Within r²SCAN, monoclinic InGa3P3As (Cm, No. 8) (remark: doubtful: it includes the strain energy of another functional's geometry) is found to have a ΔHf of -0.44 eV/atom. CsZnCl3 (R-3m) was studied in PBEsol, where its ΔHf equals -1.56 eV/atom. monoclinic TiCoTe4 (P2/m, No. 10) was studied in rVV10, where its ΔHf equals -0.32 eV/atom. orthorhombic LiTaO3 (Pnma, No. 62) was studied in r2SCAN+rVV10 (remark: doubtful: it includes the strain energy of another functional's geometry), where its ΔHf equals -2.90 eV/atom. When LiTaO3 (hexagonal, R3c) is measured, the formation enthalpy is -1419.2 kJ/mol (298 K). trigonal Ta2VN3 (P3, No. 143) was studied in MACE-MPA-0 (machine-learned potential), where its ΔHf equals -0.97 eV/atom. Within PBE+U, monoclinic Sr2IrMnO6 (P21/c, No. 14) is found to have a ΔHf of -2.29 eV/atom. InGa2As2Sb (P3m1) was studied in MACE-MPA-0 (machine-learned potential), where its ΔHf equals -0.22 eV/atom. Within r²SCAN, orthorhombic AgVOSe (Pmm2, No. 25) (remark: doubtful: it includes the strain energy of another functional's geometry) is found to have a ΔHf of -0.99 eV/atom. tetragonal LiCuBr2 (P4/mmm, No. 123) was studied in SevenNet-l3i5 (machine-learned potential), where its ΔHf equals -0.87 eV/atom. Within MACE-MPA-0 (machine-learned potential), Mg2CdZnO4 (Imm2) is found to have a ΔHf of -1.99 eV/atom. trigonal W2SeTe3 (P3m1, No. 156) was studied in PET-MAD-S 1.6 (machine-learned potential) (remark: doubtful: it includes the strain energy of another functional's geometry), where its ΔHf equals -0.18 eV/atom. Within r²SCAN, rhombohedral Zr4S7Se (R3m, No. 160) (remark: doubtful: it includes the strain energy of another functional's geometry) is found to have a ΔHf of -1.77 eV/atom. MnS2 (Pnnm) was studied in r²SCAN (remark: not the ground state; doubtful: it includes the strain energy of another functional's geometry), where its ΔHf equals -0.57 eV/atom. In experiments on MnS2 (hauserite, Pa-3), the formation enthalpy is -223.8 kJ/mol, or -0.7732 eV/atom (298.15 K). Within PBE+U, monoclinic MnNb2O7 (Cm, No. 8) is found to have a ΔHf of -2.61 eV/atom. monoclinic TiPtS2Se2 (P2/m, No. 10) was studied in PET-OMat-S (machine-learned potential) (remark: doubtful: it includes the strain energy of another functional's geometry), where its ΔHf equals -0.71 eV/atom. tetragonal SnP was studied in PET-MAD-S 1.6 (machine-learned potential), where its ΔHf equals -0.02 eV/atom. monoclinic ZnSnSi2O7 (C2, No. 5) was studied in PBEsol, where its ΔHf equals -2.27 eV/atom. tetragonal Nb4TaN5 (I4/mmm, No. 139) was studied in r²SCAN, where its ΔHf equals -1.11 eV/atom. tetragonal KScZr2O6 (P4/mmm, No. 123) was studied in PBE, where its ΔHf equals -2.88 eV/atom. Within PBE+D3(BJ), trigonal ZrSn3S4Se4 (P3m1, No. 156) is found to have a ΔHf of -0.70 eV/atom. monoclinic KFeSSe (Cc, No. 9) was studied in MACE-MPA-0 (machine-learned potential) (remark: not the ground state), where its ΔHf equals -0.71 eV/atom. rhombohedral SnSiGe2 (R3m, No. 160) was studied in PBE, where its ΔHf equals 0.09 eV/atom. hexagonal SiSn (P63mc, No. 186) was studied in PET-MAD-S 1.6 (machine-learned potential), where its ΔHf equals 0.17 eV/atom. GaN (P63/mmc) was studied in PET-OMat-S (machine-learned potential) (remark: doubtful: it includes the strain energy of another functional's geometry), where its ΔHf equals -0.14 eV/atom. As measured, GaN (P63mc) has a formation enthalpy of -160 kJ/mol (298 K, thermochemical tables).